Task: estimate the PBEsol result for MnP-type GePd (P = 5 GPa).
Answer: average volume per atom 15 Å3/atom
In experiments on GePd (Pnma) at ambient pressure, the volume is 15.75 Å³/atom (diffraction).

Task: estimate the rVV10 result for C4Cl2F6Te (C2/c).
Answer: average volume per atom 17 Å3/atom

Task: estimate the HSE06 result for Mg2OSc6 (Fm-3m) ((001)-plane biaxial strain: -2.4%).
Answer: average volume per atom 20 Å3/atom

Task: estimate the PBEsol result for CoSi7V6 (P4/mmm).
Answer: average volume per atom 12 Å3/atom

Task: estimate the EAM (force field) result for CuPd3Pt2 (P4/mmm) (under uniaxial strain of +1.6% in the [100] direction).
Answer: average volume per atom 14 Å3/atom

Task: estimate the r2SCAN result for CoNiTa4 (Cmme).
Answer: average volume per atom 15 Å3/atom

Task: estimate the LDA result for LaMnRuSi2 (I-4m2) (remark: doubtful).
Answer: average volume per atom 17 Å3/atom

Task: estimate the r2SCAN result for AsCdP (I212121).
Answer: average volume per atom 24 Å3/atom

Q: What does CHGNet 0.3.0 (machine-learned potential) give for AlGa2P3 (Cm) (P = 3 GPa)?
A: The average volume per atom is 20 Å3/atom.

Task: estimate the PET-OMat-S (machine-learned potential) result for ReO3-type O3W (P = 20 GPa).
Answer: average volume per atom 13 Å3/atom
In the lab, O3W (P21/c) at ambient pressure shows a volume of 13.22 Å³/atom (diffraction).

Q: What does PBEsol give for As2CaO8Ti (C2/m)?
A: The average volume per atom is 13 Å3/atom.

Q: What does PBEsol give for A-type O3Y2?
A: The average volume per atom is 13 Å3/atom.
In the lab, O3Y2 (Ia-3) shows a volume of 15.07 Å³/atom (298 K, diffraction).